Computed values

Crystal	Symmetry	System	Functional	Volume [A^3/atom]	experiment
K2TiSi3O9	P6_3/m, #176	-	r²SCAN+rVV10	13.0	volume = 13.16 Å³/atom (diffraction)
CaMg3Zn12Se16	I-4m2, #119	-	r²SCANh	24.0	-
GdCuO2	R-3m, #166	-	r²SCAN+U+rVV10	15.9	-
TiSi29N40	Pm, #6	-	r2SCAN	10.5	-
La2MoO6	I4_1/acd, #142	no spin	r²SCAN+U	15.0	La2MoO6 (I-42m): volume = 14.85 Å³/atom (diffraction)
ordered BaHf0.125Zr0.875O3	Pm-3m, #221	-	r²SCAN0	14.6	-
Ge2TeSe	R-3m	-	r2SCAN	24.4	-
Ni2Si	Pnma, #62	no spin	r2SCAN	10.7	Ni2Si (Pnma): volume = 10.87 Å³/atom (diffraction)
V5W3O20	P1, #1	-	r²SCAN+U	12.7	-
Y5Ni2Bi	I4/mcm, #140	-	r2SCAN	25.0	-
LiEr3Ir2	P4/mmm, #123	-	r2SCAN	21.4	-
half-Heusler NiZnSb	-	-	PBEsol	16.7	-
Y2B3C2	Cmmm, #65	-	r2SCAN	12.1	volume = 12.16 Å³/atom (diffraction)
Ti2NiAl3	P4/mmm, #123	-	r2SCAN	14.6	-
orthorhombic TlI	-	-	optB86b-vdW	38.6	volume = 38.86 Å³/atom (diffraction)
CsDyZnSe3	Cmcm, #63	-	r²SCAN+rVV10	29.5	volume = 29.59 Å³/atom (153 K, diffraction)
BiSc3O6	R-3, #148	-	r2SCAN	13.2	-
LaScIr	P4/nmm, #129	-	r²SCAN+rVV10	23.5	-
Ca2CoSbO6	P2_1/c, #14	-	r²SCAN+U	11.6	-
HfZr5C6	C2/m, #12	-	r2SCAN	13.0	-
NaSmCoWO6	P2_1, #4	-	r²SCAN+U+rVV10	11.6	-
Ta2NbC3	P-3m1, #164	-	r2SCAN	11.2	-
Magnéli phase V6O11	-	-	r²SCAN+U	10.1	volume = 10.00 Å³/atom (diffraction)
Ni3TeO6	R3, #146	-	r2SCAN	10.3	volume = 10.37 Å³/atom (292 K, diffraction)
NaNi3O6	C2/m, #12	-	r2SCAN	11.5	-
Y3Cu4Si4	Immm, #71	-	r2SCAN	16.7	-
Ba15MoP48	P1, #1	-	r²SCAN+rVV10	24.7	-
apatite-type Ba5(PO4)3Cl	-	-	HSE06	16.9	volume = 16.68 Å³/atom (diffraction)
V3W4Mo4	I4/mmm, #139	-	r2SCAN	15.1	-
ordered Sn0.5Ge0.5Se	Pmc2_1, #26	-	r²SCAN+rVV10	25.4	-
CaB2C6	Cccm, #66	no spin	r2SCAN	11.5	-
Ca4PtGa3	Pmm2	-	r2SCAN	25.4	-